Computed values

compound  space group  system  functional  remark  result  measured
tetragonal LiKH2S2  P-4m2, No. 115  at a pressure of 16 GPa  PET-OMAD-S (machine-learned potential)  -  min. optical phonon freq. at Γ (imag. as negative) -626.0 1/cm  -
trigonal Ti2ZrHfS8  P3m1, No. 156  (0001) biaxial strain, ε = +3%  PBE+D3(BJ)  -  total energy per atom referenced to zero strain 16.52 meV atom⁻¹; half-trace of the in-plane stress tensor (compression negative) 4.513 GPa  -
Bi2Te2Se  -  sheet, under an in-plane biaxial strain of -2%  HSE06@PBE  -  theoretical Eg 1.4 eV  -
KSe3Cl  R3m  -  PBEsol  doubtful  mh* (harmonic average over directions) 1.573 mₑ  -
tetragonal CuCo2  P4/mmm, No. 123  -  PBE  -  E_f 0.8 eV per atom  -
AuCuPdSn  P3m1  -  PET-OMat-S (machine-learned potential)  without LO-TO splitting  maximum zone-center phonon frequency (no LO-TO splitting) 224 1/cm  -
tetragonal InBP2  P-4m2, No. 115  (001) in-plane biaxial strain of +3%, no out-of-plane cell relaxation  PBE  without LO-TO splitting  maximum zone-center phonon frequency (no LO-TO splitting) 601 1/cm  -
high quartz (silicon(IV) oxide)  -  [0001] axis strained uniaxially by +2%  GLLB-SC  -  CBM effective mass 0.56 mₑ  SiO2 (amorphous): electron mass 0.5 m_e (film, tunnelling effective mass, thermally grown thin oxide, Fowler-Nordheim tunnelling)
monoclinic InBAsSb  Pm, No. 6  -  r2SCAN+rVV10  -  DOS within ~0.2 eV of EF 0.292 states/eV per atom  -
Al  Fm-3m  -  PBEsol  -  mean atomic volume 16 Å³/atom  volume 16.60 Å³/atom (diffraction)
rhombohedral bismuth scandium oxide  R3c, No. 161  -  SevenNet-0 (machine-learned potential)  -  E_f -2.4 eV per atom  -
tetragonal InLi2Cl5  I4/m, No. 87  -  SevenNet-l3i5 (machine-learned potential)  -  mean atomic volume 24 Å³/atom  -
cubic Cu3Mn  Pm-3m, No. 221  -  LDA  not the ground state  mean atomic volume 11 Å³/atom  -
cubic HTlO2  Pa-3, No. 205  -  PBEsol  -  theoretical Eg 0.0 eV  -
AlSc2Ga3N6  P3m1  -1% uniaxial strain along [0001]  PBEsol  -  mh* (harmonic average over directions) 0.719 mₑ; total energy per atom referenced to zero strain 1.435 meV atom⁻¹; uniaxial stress (+ tensile, − compressive) -4.492 GPa  -
tetragonal GaYN2  P-4m2, No. 115  -  MACE-MPA-0+D3(BJ) (machine-learned potential)  -  mean atomic volume 15 Å³/atom  -
tetragonal PtPd4Fe5  P4/mmm, No. 123  at the lattice parameters of Fe5Co4Pt  PBEsol  -  DOS within ~0.2 eV of EF 1.234 states/eV per atom; spin polarisation of the electronic states near the Fermi level -72.60 %; maximum site-projected spin moment 2.765 μ_B  -
tetragonal Ti2LaLiO6  I-42m, No. 121  at a pressure of 6 GPa  PBEsol  -  mean atomic volume 11 Å³/atom  -
Li2TiWO6  R3  +1.2% uniaxial strain along [0001]  MACE-MPA-0 (machine-learned potential)  -  mean atomic volume 11 Å³/atom  -
trigonal Cd6SSe5  P3m1, No. 156  -  PBE  -  mean atomic volume 29 Å³/atom  -
orthorhombic HfGe2NbO8  Pmm2, No. 25  -  PBE  -  theoretical Eg 0.0 eV  -
zirconium disulphide  -  sheet, uniaxially strained by +2% along a shortest lattice vector  HSE06  -  ionization potential (IP) 7.0 eV  -
orthorhombic MoW3Se8  Pmm2, No. 25  -  PBE+D3(BJ)  doubtful  CBM effective mass 0.69 mₑ  -
rhombohedral ScLaB2O6  R-3, No. 148  -  PBE0  -  theoretical lowest direct bandgap 7.500 eV  -